- CsGaSiO4 (P63): r2SCAN meta-GGA formation enthalpy -2.54 eV per atom
- intermetallic Ba2In (Pnma): r2SCAN meta-GGA cell volume per atom 44.7 A^3/atom
- europium iron arsenide (I4/mmm): HSE06 hybrid DFT theoretical Eg 0.00 eV; vs observed: band gap = 0 eV (tetragonal ThCr2Si2-type, metallic, no gap)
- cesium sodium mercury fluoride CsNaHg2F8 (P-1): r2SCAN meta-GGA me* (2° from [110]) 4.9 m0
- strontium bismuth manganese oxide SrBiMn2O6 (Cm): r2SCAN+U elastic tensor component C44 95.7 GPa, elastic tensor component C55 84.9 GPa, elastic tensor component C66 89.3 GPa, elastic tensor component C15 -18.1 GPa, elastic tensor component C25 -5.6 GPa, elastic tensor component C35 -10.6 GPa
- intermetallic BaCaAu4Sn2 (R-3m): r2SCAN meta-GGA electric field gradient (EFG) Vzz at barium nuclei -1.76 ×10²¹ V/m², EFG asymmetry (Ba) 0.00, Ba quadrupolar coupling magnitude 10.1 MHz, highest NQR transition frequency for Ba 5.03 MHz, electric field gradient (EFG) Vzz at calcium nuclei 0.64 ×10²¹ V/m², EFG asymmetry (Ca) 0.00
- cesium cadmium neptunium sulfide Cs2CdNp3S8 (Cm): HSE06 hybrid DFT theoretical Eg 2.33 eV
- intermetallic HfCr4Al (F-43m): r2SCAN meta-GGA per-atom electron population of the occupied Hf(5d) states 3.1, hafnium 5d band centre (filled states only, Fermi level at zero) -2.07 eV, per-atom electron population of the occupied Cr(3d) states 5.1, chromium 3d band centre (filled states only, Fermi level at zero) -2.09 eV, per-atom electron population of the occupied Al(3p) states 2.5, aluminum 3p band centre (filled states only, Fermi level at zero) -3.04 eV
- Cs3Bi (Fm-3m): r2SCAN meta-GGA r2SCAN gap without SOC 0.96 eV; vs observed: band gap = 0.55 eV (β)
- lead hafnium sulfide Pb2HfS4 (Pbam): r2SCAN+rVV10 shifted to the HSE06 gap RI at 589 nm (along a) 3.84, refractive index along the b axis at 589 nm 3.29, index of refraction along c at a wavelength of 589 nm 3.49
- C8H9FN6O (P-1): r2SCAN+rVV10 density of states effective mass for electrons 4.8 m0, conduction-band effective DOS at 300 K 2.6e+20 per cm³, energy of the next conduction band above the lowest one 0.01 eV, effective mass (holes) 2.6 m0, hole density-of-states effective mass 2.5 m0, effective density of states for holes at T = 300 K 1e+20 per cm³
- HfTi2Ni3PdAs4 (Pm): r2SCAN meta-GGA formation enthalpy -0.77 eV per atom